DFT results

Crystal	Symmetry	Case	Theory	Remark	Result	experiment
Mn3Co	#221	Ir_Co, site fraction 1/8	LDA	doubtful	substitution energy E_sub 0.01 eV	-
CuHg2BSe4	#82	Ga_B, site fraction 1/5	N12	-	calculated energy separation between the highest filled and lowest empty states 0.000 eV	-
ZrSnPtS6	#8	free-standing 2D crystal, 2-layer-thick film	HSE03	-	calculated band gap E_g 1.91 eV	-
ordered LaYAl0.5Ga1.5	#115	-	r²SCAN	-	theoretical density 5.760 g/cc; mean NN distance 3.181 angstrom; unit-cell edge length a 5.199 angstrom; c-axis length 7.379 angstrom; mean separation ⟨d⟩ between aluminum and its 8 closest neighbors 3.196 angstrom; mean separation ⟨d⟩ between gallium and its 8 closest neighbors 3.185 angstrom	-
red lead	#14	-	r2SCAN+rVV10	-	E_form -1.18 eV per atom	Pb3O4 (tetragonal, P42/mbc): formation enthalpy -734.7 kJ/mol, or -1.088 eV/atom (298 K)
Ta4MoSSe9	Cm	Bi substituting for Se (site 9 of 9), 1 in 27	HSE06+D3(BJ)	doubtful: this method may have relaxed the cell to another structure than the given one	substitution energy E_sub 2.20 eV	-
TiZn2Al5	P-1	-	r2SCAN+SOC	-	calculated band gap E_g 0.00 eV	-
Y3Rh2Au3	#189	(10-10) facet, 18.5-Å-thick slab	r²SCAN	-	vacuum work function 3.38 eV	-
Co3RuCu2Al6	#107	-	PBEsol	doubtful: the average over energy may be far from the value at the Fermi level itself, and can even change the other way	density of states within about 0.4 eV of the Fermi energy 0.399 states/eV per atom	-
InGa7P8	R3m	Te substituting for P (site 3 of 8), 1 in 24	PBEsol	-	substitution energy E_sub 1.41 eV	-
C14 HfMn2	P63/mmc	Ti substituting for Hf, 1 in 12	r2SCAN+rVV10	doubtful: the cells may be in different spin or electronic states, so their differences needn't come from the stated change	substitution energy E_sub 0.09 eV	-
PtAu15	#187	V_Au^0 (site 1 of 5), 32-atom supercell	r²SCAN	-	density of states within about 0.4 eV of the Fermi energy 0.290 states/eV per atom	-
delafossite copper gallium oxide	-	Zr_Cu, Zr doping level: 25%	r²SCAN	-	unit-cell edge length a 2.963 angstrom; c-axis length 18.00 angstrom; average distance from the dopant site to its 2 nearest neighbors 2.032 angstrom; change in cell volume per atom 4.778 %	-
MgZr2Ti	#123	-	EAM (force field)	-	elastic tensor component C44 51.54 GPa; Poisson's ratio ν_H in the Hill approximation 0.354; longitudinal sound velocity v_l (polycrystalline) 5.398 km s⁻¹; transverse sound velocity v_t of the polycrystalline aggregate 2.563 km s⁻¹; θ_D^el 310.4 K	-
NaAuC2	P4/mmm	(110) surface, 5.3 Å film	r2SCAN+D3(BJ)	-	surface formation energy 0.32 J m⁻²	-
Mg2Hf2Pt3	#160	Pb_Mg (13-fold site), site fraction 1/8	r²SCAN	-	substitution energy E_sub 1.62 eV	-
Lu2MoO6	#121	(101) facet, 3.9-Å-thick slab	r²SCAN	-	calculated minimum direct band gap 3.891 eV	-
CoGeO3	C2/c	-	PBEsol	-	average volume per atom 10.8 Å³/atom	volume 11.11 Å³/atom (diffraction)
V3Pd6CuAg2	#65	-	PET-MAD-S 1.6 (machine-learned potential)	-	average volume per atom 14.6 Å³/atom	-
PdPS	Pbcn	sheet, 1 layer	r2SCAN+rVV10	-	calculated band gap E_g 1.41 eV	bulk PdPS (Pbcn): optical gap 1.38 eV (single crystal, 298 K, optical transmission)
AgSCO3F3	#148	free-standing 2D crystal, 1-layer	PBEsol+D3(BJ)	-	CBM effective mass 1.34 m₀	-
W2O3I4	#12	free-standing 2D crystal, 1-layer	r2SCAN+rVV10	-	cleavage energy E_cl 0.26 J m⁻²	-
strontium hexafluorogermanate	#225	-	HSE06	-	average volume per atom 18.7 Å³/atom	-
SrPt2In3	#63	(110) facet, 20.2-Å-thick slab	r²SCAN	-	mean NN distance 2.815 angstrom; film thickness (nucleus to nucleus) 19.26 angstrom; closest atom–atom distance 2.693 angstrom	-